* tetragonal Ni2GdP2 in I4/mmm: PBEsol+SOC density of states within about 0.2 eV of the Fermi energy 0.342 states/eV per atom, largest local magnetic moment (spin contribution) 6.704 μ_B, largest single-atom μ_orb (magnitude) 0.057 μ_B
* tetragonal W7BaO9 in P4/mmm: BEEF-vdW calculated energy gap 0.00 eV
* tetragonal Zn2Au4MnMg in P4/mmm: PBEsol+DMFT calculated energy gap 0.00 eV
* orthorhombic Sn2Co2Cu in Pmma, +0.8% (100) biaxial strain: PET-OMat-S (machine-learned potential) V/N 15.7 Å³/atom
* B11 AuTi in P4/nmm: LDA+SOC density of states within about 0.2 eV of the Fermi energy 0.541 states/eV per atom, average v_F 3.817 10⁵ m/s
* trigonal VCuLiF6 in P312: CHGNet 0.3.0 (machine-learned potential) Hill shear modulus 19.40 GPa, VRH Young's modulus 53.61 GPa, C11 93.05 GPa, C12 68.51 GPa, C13 63.44 GPa, C33 103.2 GPa
* orthorhombic BaSiOSe2 in P212121: r²SCANh V/N 25.3 Å³/atom
* monoclinic LiCsO2 in C2/c: SevenNet-l3i5 (machine-learned potential) (remark: doubtful: it relaxed to a cell whose proportions differ from the given one's by over 8%; without LO-TO splitting) highest optical phonon frequency at Γ 813 1/cm
* MnRh2Al4 in P4/mmm: r²SCAN+rVV10 ΔH_f -0.76 eV/atom
* orthorhombic Ti3Nb2ZrGe2Si in Amm2, -2.4% (010) biaxial strain: PET-OMat-S (machine-learned potential) V/N 16.4 Å³/atom
* monoclinic Sn3Pt2 in P21/m, -1.5% (010) biaxial strain: BEEF-vdW V/N 24.0 Å³/atom; vs experimental value: unstrained Sn3Pt2 (P63/mmc): volume 21.08 Å³/atom (diffraction)
* tetragonal Ru3Ti2Y in P4/mmm: MACE-MPA-0 (machine-learned potential) C44 46.32 GPa, Poisson's ratio ν_H in the Hill approximation 0.319, isotropic aggregate V_P 5.546 km/s, speed of sound (shear waves, polycrystal) 2.858 km/s, θ_D from the mean sound velocity 375.4 K